{"compound": "Pt2Si", "space_group": "I4/mmm", "system": "-1.5% biaxial strain in the (001) plane", "method": "r²SCAN", "volume [Å³ per atom]": 15.2, "experiment": "unstrained Pt2Si (I4/mmm): volume = 15.49 Å³/atom (diffraction)"}
{"compound": "hexagonal elemental thallium (Tl)", "space_group": "P63/mmc", "method": "GGA-PBE", "density of states within about 0.2 eV of the Fermi level [states/eV per atom]": 0.448, "mean Fermi velocity [10⁵ m/s]": 10.54}
{"compound": "w-boron nitride", "space_group": "P63mc", "method": "GGA-PBEsol", "density [g/cm³]": 3.501, "mean distance to the nearest neighbour [Å]": 1.560, "lattice constant a [Å]": 2.542, "lattice constant c [Å]": 4.205, "mean distance from the B site to its 4 nearest neighbours [Å]": 1.564, "experiment": "density = 3.49 g/cm³ (wurtzite, 296 K), a = 2.55, c = 4.215 Å (wurtzite (B4), X-ray powder diffraction)"}
{"compound": "rock-salt strontium monosulfide", "system": "+4.5% biaxial strain parallel to (111), zero out-of-plane strain", "method": "GGA-PBEsol", "computed band gap [eV]": 2.36, "experiment": "unstrained SrS (Fm-3m): band gap = 4.32 eV (an indirect gap, at an unstated temperature)"}
{"compound": "L10 PdPt", "method": "r²SCAN", "density of states within about 0.4 eV of the Fermi level [states/eV per atom]": 1.434}
{"compound": "hexagonal TaAl2", "space_group": "P6/mmm", "method": "GGA-PBE", "volume [Å³ per atom]": 16.3}
{"compound": "Cd3SnTe4", "space_group": "P4/mmm", "method": "GGA-PBEsol", "density of states within about 0.2 eV of the Fermi level [states/eV per atom]": 0.287, "shear modulus (Hill average) [GPa]": 24.15, "Young's modulus (Hill average) [GPa]": 63.09, "elastic constant C11 [GPa]": 82.37, "elastic constant C12 [GPa]": 50.31, "elastic constant C13 [GPa]": 27.29}
{"compound": "rhombohedral AlCu", "space_group": "R-3m", "method": "LDA", "volume [Å³ per atom]": 13.0, "experiment": "AlCu (C2/m): volume = 14.03 Å³/atom (diffraction)"}
{"compound": "rhombohedral MgPbSe2", "space_group": "R-3m", "method": "PBEsol on HSE06 bands + SOC", "electron mobility at 300 K (mean over directions) [cm²/(V s)]": 81.00, "electron mobility at 300 K (in the basal plane) [cm²/(V s)]": 60.58, "electron mobility at 300 K (along c) [cm²/(V s)]": 121.8, "hole mobility at 300 K (mean over directions) [cm²/(V s)]": 160.4, "hole mobility at 300 K (in the basal plane) [cm²/(V s)]": 125.9, "hole mobility at 300 K (along c) [cm²/(V s)]": 229.3}
{"compound": "MoSi2-type Ti2Pd", "space_group": "I4/mmm", "system": "-1.5% biaxial strain in the (001) plane", "method": "GGA-PBEsol", "lowest optical phonon at the zone centre (negative if imaginary) [cm⁻¹]": 158.4, "resistivity from phonons at 300 K (in the basal plane) [μΩ cm]": 15.41, "resistivity from phonons at 300 K (along c) [μΩ cm]": 18.37, "electron-phonon coupling constant λ": 0.317, "electrons' mean free path at 300 K [nm]": 7.570}
{"compound": "tetragonal TiSi2C3", "space_group": "I-4m2", "method": "GGA-PBEsol", "remark": "without LO-TO splitting", "top optical phonon [cm⁻¹]": 823}
{"compound": "ScInN2", "space_group": "P-4m2", "system": "+1% biaxial strain in the (001) plane", "method": "GGA-PBEsol", "mean electron mass [electron masses]": 0.27}
{"compound": "indium monophosphide (InP)", "system": "[111] axis strained uniaxially by -1%", "method": "GGA-PBEsol", "lattice constant a [Å]": 5.863, "density [g/cm³]": 4.804, "mean distance to the nearest neighbour [Å]": 2.533, "shortest distance from P to its first shell of neighbours [Å]": 2.533, "longest distance from P to its first shell of neighbours [Å]": 2.541, "mean transverse strain [%]": 0.240, "experiment": "unstrained InP (F-43m): density = 4.79 g/cm³ (300 K); unstrained InP (zincblende, F-43m): a = 5.869 Å (table headed low temperature)"}
{"compound": "tetragonal SnSi3", "space_group": "P-4m2", "system": "(001) in-plane biaxial strain of -0.75%", "method": "r²SCAN", "energy relative to the unstrained cell [meV/atom]": 1.165, "mean in-plane stress, positive in tension [GPa]": -1.092}
{"compound": "white tin (elemental tin)", "system": "(001) in-plane biaxial strain of +2%", "method": "PET-MAD-S 1.6 (machine-learned potential)", "volume [Å³ per atom]": 28.3, "experiment": "unstrained Sn (I41/amd): volume = 27.06 Å³/atom (298 K, diffraction)"}
{"compound": "tetragonal TiCoCu2", "space_group": "P4mm", "method": "GGA-PBEsol", "remark": "doubtful", "density of states within about 0.2 eV of the Fermi level [states/eV per atom]": 0.554, "resistivity times mean free path, ρλ (along c) [10⁻¹⁶ Ω m²]": 44.20}
{"compound": "tetragonal MgCuO2", "space_group": "P-4m2", "method": "GGA-PBEsol", "lowest optical phonon at the zone centre (negative if imaginary) [cm⁻¹]": 197.7}
{"compound": "rhombohedral NaNCO", "space_group": "R3m", "method": "r²SCAN", "mean electron mass [electron masses]": 0.63}
{"compound": "common salt (NaCl)", "system": "at 6 GPa", "method": "r²SCAN", "computed band gap [eV]": 6.76, "experiment": "NaCl (rock-salt, Fm-3m) at ambient pressure: band gap = 8.5 eV (approximate)"}
{"compound": "β-sodium azide", "system": "[11-20] axis strained uniaxially by +3%", "method": "GGA-PBEsol", "remark": "doubtful: the cells may differ in a second way, such as a distortion that only some of them made, so their differences needn't come from the stated change", "hole mass (harmonic mean over directions) [m_e]": 2.513, "energy relative to the unstrained cell [meV/atom]": 0.514, "uniaxial stress, positive in tension [GPa]": 0.532}
{"compound": "MoIr3", "space_group": "P-6m2", "method": "GGA-PBEsol", "resistivity times mean free path, ρλ (in the basal plane) [10⁻¹⁶ Ω m²]": 6.028, "resistivity times mean free path, ρλ (along c) [10⁻¹⁶ Ω m²]": 8.536}
{"compound": "hcp Li", "space_group": "P63/mmc", "system": "-1.5% uniaxial strain along [0001]", "method": "GGA-PBEsol", "resistivity times mean free path, ρλ (in the basal plane) [10⁻¹⁶ Ω m²]": 9.711, "resistivity times mean free path, ρλ (along c) [10⁻¹⁶ Ω m²]": 9.532}
{"compound": "indium mononitride (InN)", "system": "(0001) in-plane biaxial strain of +1.5%", "method": "GGA-PBEsol", "elastic constant C44 [GPa]": 50.85, "energy relative to the unstrained cell [meV/atom]": 4.959, "mean in-plane stress, positive in tension [GPa]": 3.628, "Poisson's ratio (Hill average)": 0.309, "longitudinal speed of sound in a polycrystal [km/s]": 5.375, "transverse speed of sound in a polycrystal [km/s]": 2.825, "experiment": "InN (P63mc): C44 = 55 GPa (film, grazing-incidence inelastic x-ray scattering)"}
{"compound": "δ′-niobium(III) nitride", "space_group": "P63/mmc", "method": "BLYP", "volume [Å³ per atom]": 11.2, "experiment": "volume = 10.55 Å³/atom (diffraction)"}
{"compound": "trigonal TiMoN", "space_group": "P3m1", "method": "GGA-PBEsol", "lowest optical phonon at the zone centre (negative if imaginary) [cm⁻¹]": 200.1, "resistivity from phonons at 300 K (in the basal plane) [μΩ cm]": 16.89, "resistivity from phonons at 300 K (along c) [μΩ cm]": 14.30, "electron-phonon coupling constant λ": 0.365, "electrons' mean free path at 300 K [nm]": 7.532}
{"compound": "trigonal BeZn2S3", "space_group": "P3m1", "system": "(10-10) in-plane biaxial strain of +2%", "method": "B3LYP", "computed smallest direct gap [eV]": 4.206}
{"compound": "cubic tripotassium bismuthide", "space_group": "Fm-3m", "system": "at 1.5 GPa", "method": "MACE-MPA-0 (machine-learned potential)", "volume [Å³ per atom]": 36.5, "experiment": "K3Bi (P63/mmc) at ambient pressure: volume = 45.17 Å³/atom (diffraction)"}
{"compound": "tetragonal BeZnS2", "space_group": "P-4m2", "system": "[001] axis strained uniaxially by -3.6%", "method": "GGA-PBEsol", "bulk modulus [GPa]": 92}
{"compound": "zinc monoselenide (ZnSe)", "method": "r²SCAN", "computed band gap [eV]": 1.88, "experiment": "band gap = 2.8 eV (bulk)"}
{"compound": "Hf2Pd", "space_group": "I4/mmm", "method": "PBE+SOC", "density of states within about 0.2 eV of the Fermi level [states/eV per atom]": 0.597, "mean Fermi velocity [10⁵ m/s]": 4.749}
{"compound": "beta-LiAl", "space_group": "Fd-3m", "system": "+1.5% uniaxial strain along [111]", "method": "GGA-PBE", "density of states within about 0.2 eV of the Fermi level [states/eV per atom]": 0.177, "mean Fermi velocity [10⁵ m/s]": 5.550}
{"compound": "CaGaSiH", "space_group": "P3m1", "system": "-3% biaxial strain in the (0001) plane", "method": "GGA-PBEsol", "elastic Debye temperature [K]": 481.0}